First-principles data

1. Y2Pt4AlSi3 [#115], (001) facet: RPBE carbon adsorption energy calculated with the RPBE functional 2.72 eV, oxygen adsorption energy calculated with the RPBE functional -1.78 eV, difference in energy of adsorption (C minus O) at the GGA-RPBE level 4.51 eV
2. CdBe4Te5 [#119]: HSE06 with spin-orbit coupling where it matters, at 300 K hole density-of-states effective mass (HSE06) 0.39 m_0
3. Hf2Ge [#189], (10-10) facet: DFT (r2SCAN) E_surf 2.14 J/m²
4. Sc4HfCN4 [#166]: DFT (r2SCAN) average volume per atom 11.8 Å³ per atom
5. Cu3SbS4 [#215]: DFT (r2SCAN) heat of formation -0.31 eV/atom; vs lab value: Cu3SbS4 (I-42m): formation enthalpy = -248 kJ/mol (powder, 298 K, EMF)
6. Pb3GeI8 [#166], hydrogen interstitial (H_i): the study of a defect in DD-RSH-CAM (with r2SCAN+rVV10's lattice and size correction) defect acceptor ionization energy E_A − E_V from DD-RSH-CAM 1.64 eV, deepest defect level from the nearest band edge (DD-RSH-CAM) 1.04 eV, depth of the hydrogen interstitial donor level below the conduction band edge, from DD-RSH-CAM 1.04 eV, DD-RSH-CAM formation energy of H_i⁺ at the VBM referenced to H2 gas -0.20 eV
7. PbTe2 [P-3m1]: hybrid DFT (HSE06) calculated band gap E_g 0.00 eV
8. V-phase Sc2AlSi2, (100) facet: DFT (r2SCAN) E_vac − E_F 4.26 eV
9. Y4AlSe2 [#139]: DFT (r2SCAN) modulus of elasticity in shear 38 GPa, Young's modulus E 96 GPa
10. Li5Sr3Cd2 [Cmmm]: r2SCAN+rVV10 average volume per atom 30.7 Å³ per atom
11. ordered Mg0.5Zn0.5Se [#115]: G0W0 with spin-orbit coupling calculated band gap E_g 3.46 eV
12. zinc-blende CdS [F-43m], interstitial O: the study of a defect (r2SCAN, against HSE06's band edges) E_form (mid-gap Fermi level, growth conditions favoring the defect) 2.05 eV, interstitial formation energy at mid-gap (elemental reference) 0.15 eV
13. Zr13Zn2 [P-1], (032) surface: DFT (r2SCAN) E_surf 1.68 J/m²
14. Ti4ZnN2 [Cmcm]: DFT (r2SCAN) magnetic moment 0.00 μ_B/atom
15. Fe3B4 [#71]: DFT (r2SCAN) modulus of elasticity in shear 163 GPa, Young's modulus E 405 GPa
16. Fe3CoGa [#166], (01-15) facet: DFT (r2SCAN) E_surf 2.27 J/m²